hcp Mg (+0.5% biaxial strain in the (0001) plane) was studied in PBE, where its density of states within about 0.2 eV of the Fermi level equals 0.426 states/eV per atom, its Drude plasma energy (mean over directions) equals 7.860 eV, its Drude plasma energy (in the basal plane) equals 7.652 eV, its Drude plasma energy (along c) equals 8.260 eV, its resistivity times mean free path, ρλ (mean over directions) equals 9.437 10⁻¹⁶ Ω m² and its resistivity times mean free path, ρλ (in the basal plane) equals 9.780 10⁻¹⁶ Ω m².
C$_3$HfTi$_2$ (space group P$\bar{3}$m1) was studied in r2SCAN, where its density of states within about 0.2 eV of the Fermi level equals 0.129 states/eV per atom.
AlInN$_3$Sc (space group P3m1) was studied in HSEsol, where its computed band gap equals 2.9 eV.
Within PBEsol+D3(BJ), half-Heusler AlLiSi (+2% biaxial strain in the (110) plane, other dimensions held) is found to have a lowest optical phonon at the zone centre (negative if imaginary) of 339.6 cm⁻¹.
InN (space group Cmc2$_1$) was studied in PBEsol, where its volume equals 15 Å³/atom. When InN (P63mc) is measured, the volume is 15.39 Å³/atom (diffraction).
Within GW (G0W0@LDA), InP (at 6 GPa) is found to have a computed smallest direct gap of 1.710 eV. As measured, InP (F-43m) at ambient pressure has a band gap of 1.34 eV (298 K).
fluorite-type F$_2$Hg (at 3 GPa) was studied in TPSS, where its electron effective mass equals 0.30 m_e.
Within PET-OMAD-S (machine-learned potential), cubic F$_2$Sr (space group Fm$\bar{3}$m) (at 3 GPa) is found to have a bulk modulus of 83 GPa. Experimentally, F2Sr (Fm-3m) at ambient pressure has a bulk modulus of 69.1 GPa (isothermal, piston-cylinder compression).